* Ag (space group Fm-3m, No. 225): DFT (PBE) volume per atom 17.8 Å³ per atom [experimental value: volume 17.05 Å³/atom (293 K, diffraction)]
* Pb2HfZrO6 (space group Pmm2, No. 25): SevenNet-0 (machine-learned potential) volume per atom 14.9 Å³ per atom
* NiCu2Al4 (space group R3m, No. 160): MACE-MPA-0 (machine-learned potential) volume per atom 14.2 Å³ per atom
* AlB3Sb3As (space group R3m, No. 160): PET-OMAD-S+D3(BJ) (machine-learned potential) volume per atom 18.8 Å³ per atom
* IrGe (space group Pnma, No. 62): rev-vdW-DF2 volume per atom 16.1 Å³ per atom [experimental value: volume 15.37 Å³/atom (diffraction)]
* zircon ThGeO4: DFT (PBEsol) volume per atom 14.3 Å³ per atom [experimental value: volume 14.24 Å³/atom (diffraction)]
* CoPI (space group Pca2_1, No. 29): rev-vdW-DF2 volume per atom 21.3 Å³ per atom
* IrPtCu2Al8 (space group P422): DFT (PBEsol) volume per atom 15.1 Å³ per atom
* TaVN2 (space group P31m): DFT (PBE) volume per atom 10.5 Å³ per atom
* C49 HfGe2: PET-OMat-S (machine-learned potential) volume per atom 18.1 Å³ per atom [experimental value: volume 18.03 Å³/atom (diffraction)]
* CsRbSnI6 (space group F-43m): PET-MAD-S 1.6 (machine-learned potential) volume per atom 44.2 Å³ per atom
* CuAgI2 (space group P-4m2): DFT (PBEsol) volume per atom 29.7 Å³ per atom
* beta-Si3N4 (space group P6_3/m, No. 176): PET-OMat-S (machine-learned potential) volume per atom 10.6 Å³ per atom [experimental value: volume 10.40 Å³/atom (295 K, diffraction)]
* B1 TbTe: MACE-MPA-0 (machine-learned potential) volume per atom 29.5 Å³ per atom [experimental value: volume 28.89 Å³/atom (diffraction)]
* HfSnSe2Te2 (space group Pm): DFT-LDA volume per atom 27.7 Å³ per atom
* In4GaSbAs4 (space group Imm2, No. 44): DFT-LDA volume per atom 27.6 Å³ per atom